Computed values

crystal & symmetry & system & theory & remark & result & experiment \\
\hline
Sm$_3$Er$_3$Tl$_2$ & Im$\bar{3}$m & - & r2SCAN meta-GGA & - & volume per atom 28.7 Å3/atom & - \\
MgPtSi & Pnma & wavelength: 633, thickness: 10 & DFT (PBE) & - & lowest plasma energy E$_p$ over electric-field directions 4.43 eV; reflectance (633 nm) 64 %; plasmonic quality factor −ε$_1$/ε$_2$ at 633 nm 0.59; CIELAB L* 79; CIE a* 5; yellowness (b*) 4 & - \\
BeF2 & P41212 & - & r2SCAN meta-GGA & - & electronic dielectric constant 1.80 & - \\
BiAlS$_3$ & Ama2 & - & r2SCAN+rVV10 & - & volume per atom 25.7 Å3/atom & - \\
ordered HfBr$_{0.5}$Cl$_{0.5}$ & R3m & - & DFT (PBE) & - & net spin moment 0.00 Bohr magnetons per atom & - \\
SrMgSi & P4/nmm & - & r2SCAN meta-GGA & - & volume per atom 25.8 Å3/atom & - \\
Nb$_4$Tc$_3$Pd & Im$\bar{3}$m & - & r2SCAN+rVV10 & - & ΔE$_f$ -0.28 eV atom⁻¹ & - \\
Ca$_3$InAs$_3$ & Pnma & - & BEEF-vdW & - & density ρ 4.06 g/cm^3 & - \\
intermetallic LiPdTl2 & Fm-3m & - & PBEsol with the coupling to phonons, with spin-orbit coupling & - & electronic specific heat coefficient γ including spin-orbit coupling 4.85 mJ/(mol K²) & - \\
InF3 & Imma & - & r2SCAN meta-GGA & - & net spin moment 0.00 Bohr magnetons per atom & - \\
Hg$_3$Se$_2$Br$_2$ & P$\bar{4}$m2 & - & r2SCAN+rVV10, averaged at 300 K & - & average effective mass of holes 0.77 mₑ & - \\
Nb$_2$O$_5$ & C2 & - & HSE06 hybrid DFT & - & computed minimum direct energy gap 3.99 eV & Nb2O5 (orthorhombic, Pbam): band gap = 3.5 eV \\
LuB$_2$C & Pbam & - & r2SCAN+rVV10 & - & ΔE$_f$ -0.65 eV atom⁻¹ & - \\
Rb$_2$PtI$_6$ & Fm$\bar{3}$m & - & HSE06 hybrid DFT & - & computed minimum direct energy gap 1.05 eV & band gap = 1.33 eV (powder) \\
LiCu$_2$Zn$_2$Ga & P$\bar{3}$m1 & - & PET-OMAD, Reuss's bound at 300 K, on a structure that the potential relaxed and DFT didn't & - & bulk modulus in the Reuss approximation at 300 K computed with a machine-learned force field 81.7 GPa & - \\
Ti$_2$NbIn & Fm$\bar{3}$m & pair: Nb Ti & a learned potential & - & lowest antisite-pair formation energy from a machine-learning interatomic potential 0.50 eV; ΔE of the lowest-energy competing ordering in a small cell (machine-learning potential) 155 meV per atom & - \\
cubic perovskite NaTaO$_3$ & - & - & r2SCAN meta-GGA & - & density ρ 6.82 g/cm^3; E$_{hull}$ (compound itself excluded from the hull) 24 meV per atom; cohesive energy 6.39 eV atom⁻¹ & NaTaO3 (Pnma): density = 7.127 g/cm³ (single crystal) \\
Zr$_3$O$_4$F$_4$ & P$\bar{4}$3m & - & r2SCAN, of the electrons alone, at long wavelengths & - & refractive index 1.972; Δn 0.000 & - \\
CsHgSb & P6$_3$/mmc & - & HSE06, intrinsic part, bands filled at 300 K & - & σ$_{SH}$ (HSE06) 232 ħ/e S/cm; collinear spin Hall conductivity from HSE06 with spins parallel to the spin current 322 ħ/e S/cm & - \\
KNbB2O6 & Pna21 & - & r2SCAN+rVV10 & - & static dielectric constant ε$_0$ 10.8 & - \\
ScPdAs & P6$_3$mc & - & r2SCAN+rVV10 & - & density ρ 7.15 g/cm^3; cohesive energy 5.05 eV atom⁻¹; density of states at the Fermi energy 0.041 per eV per atom & - \\
CdZn$_2$PBr$_3$ & Pm & - & r2SCAN+rVV10 & - & ΔE$_f$ -0.74 eV atom⁻¹ & - \\
Pm2GeBr2 & R-3m & - & HSE06 hybrid DFT & 4f levels left out & computed minimum direct energy gap 0.72 eV & - \\
SnIr$_2$AsSe$_2$ & Pm & - & r2SCAN+rVV10 & - & volume per atom 19.5 Å3/atom & - \\